DFT results

Task: estimate the PBEsol result for MgLiCuSnSe4 (I-4).
Answer: V/N 24.3 A^3/atom

Q: What does HSE06 give for Pb4SnS4Se (#166)?
A: The V/N is 26.7 A^3/atom.

Q: What does HSE06 give for MoRu3Ge2 (#123)?
A: The V/N is 13.6 A^3/atom.

Task: estimate the r2SCAN result for NaLiCuPS4 (#82).
Answer: V/N 19.6 A^3/atom

Q: What does PBEsol give for TiSi2C3 (#156) (at 20 GPa)?
A: The V/N is 10.2 A^3/atom.

Q: What does r2SCAN give for dicobalt silicide (Co2Si) (#225)?
A: The V/N is 11.9 A^3/atom.
As measured, Co2Si (Pnma) has a volume of 10.89 Å³/atom (diffraction).

Q: What does SevenNet-l3i5 (machine-learned potential) give for SrPdCd (#187)?
A: The V/N is 26.7 A^3/atom.

Q: What does HSE06 give for V4MoAl (#123)?
A: The V/N is 13.7 A^3/atom.